First-principles data

At the DFT-PBE level, diamond (carbon) shows a calculated band gap of 4.15 eV. In the lab, it shows a band gap of 5.45 eV (diamond).
At the DFT-PBE level, CoPt2Ni [Pmmm] shows an incompressibility of 221 GPa.
At the DFT (LDA) level, Zr$_6$Co$_4$GeSi$_5$ [Cm, monoclinic] shows an average DOS within approximately ±0.4 eV of the Fermi level of 0.755 states/eV per atom.
At the DFT-PBE level, Nb$_6$Si$_2$CN$_3$ [Amm2, orthorhombic] shows a mean atomic volume of 13.2 Å3/atom.
At the PBE+D3 level, zinc-blende aluminum monophosphide(110) [F-43m, cubic] (film thickness 7.8 Å) (remark: doubtful: it includes the strain energy of another functional's geometry) shows a surface formation energy of 1.09 J/m².
According to WC, the (100) surface of LiSiNO [Pca21] (5.2 Å film) has an E$_{vac}$ − E$_{CBM}$ of 2.37 eV.
At the DFT-PBEsol level, the (010) surface plane of Ir-Co-Al compound IrCo$_2$Al [Immm, orthorhombic] (film thickness 6.1 Å) shows a work function Φ of 4.98 eV.
According to DFT (r2SCAN), InGaPAs [R3m] has a calculated band gap of 0.56 eV.
According to DFT-PBEsol, TiAl2 [Cmmm] has an average DOS within approximately ±0.2 eV of the Fermi level of 0.438 states/eV per atom.
At the DFT-PBE level, Cl substituting for S in K2S [Fm-3m] (1 in 8) shows a unit-cell parameter a of 7.542 Å, a ⟨d$_{NN}$⟩ (dopant site, 8-fold coordination) of 3.416 Å and a relative change in mean atomic volume of 3.325 %.
According to AM05, the cadmium mercury selenide CdHgSe$_2$ [P3m1, trigonal] has a calculated band gap of 0.00 eV.
According to DFT (LDA), neutral C$_\text{i}$ in cobalt nickel sulfide CoNi$_2$S$_4$ [I4$_1$/amd, tetragonal] (pure-element reservoirs, 28-atom supercell) (remark: doubtful: it includes the strain energy of another functional's geometry) has a ΔE$_f$ of 2.97 eV.
At the hybrid DFT (HSE06) level, Pb$_2$SSe(11-20) [R-3m, rhombohedral] (film thickness 4.3 Å) shows an E$_{vac}$ − E$_{CBM}$ of 2.97 eV.
At the DFT (LDA) level, 3C-SiC [F-43m] shows an incompressibility of 228 GPa. Measurements on SiC (F-43m) find a bulk modulus of 227 GPa (3C, Raman).
According to GLLB-SC, Sb4S3Se3 [Pmn21] has a calculated direct band gap of 1.927 eV. In experiments on Sb4S3Se3 (alloy, Pnma), the band gap is 1.33 eV (nanostructure, optical absorption).
According to MACE-MPA-0 (machine-learned potential), body-centered cubic gold(110) (film thickness 6.9 Å) has a surface formation energy of 0.74 J/m². In the lab, Au (fcc, Fm-3m) shows a mean surface energy of 1.4 J/m².
At the DFT-PBEsol level, Ge substituting for As (site 5 of 6) in GaB5As6 [Cm] (1 in 18) (remark: doubtful: it includes the strain energy of another functional's geometry) shows an energy of substitution of 0.58 eV.
According to HSE06@PBE, a 2D form of α-germanium(II) sulfide (thickness 1 layer) has a calculated band gap of 2.46 eV. In the lab, GeS (Pnma) shows a band gap of 1.6 eV (nanostructure, 60 layers, absorption edge).
At the HSE06@PBE level, In$_4$Te$_2$SeS [Pm, monoclinic] shows a calculated band gap of 0.40 eV.
According to DFT-PBEsol, a neutral Au vacancy in PdAu [R-3m] (under -0.5% of biaxial strain in the (0001) plane ({111} on the underlying cubic axes), 32-atom cell) has an average outward displacement of the defect's nearest neighbors of -0.050 Å and a max. displacement of host atoms of 0.072 Å.
At the DFT (LDA) level, a 2D form of ZrMoSe$_2$Te$_2$ [Pm, monoclinic] (number of layers: 2) shows a work function Φ of 5.06 eV.
According to MACE-MPA-0 (machine-learned potential), a neutral Zr-on-Mo antisite in ZrMoN2 [P-6m2] (36-atom cell, from the pure elements) has a ΔE$_f$ of -2.47 eV.
At the DFT-PBEsol level, the (010) surface of RbC2N3 [Pbcm] (9.8 Å film) shows a nearest-neighbor distance averaged over all atoms of 1.484 Å, an extent of the slab's atomic coordinates along the surface normal of 8.154 Å and a shortest interatomic distance of 1.176 Å.
At the HSE06@PBE level, the (010) surface plane of cadmium mercury zinc telluride CdHgZnTe$_3$ [Cm, monoclinic] (film thickness 9.2 Å) shows an ionisation energy of 5.60 eV.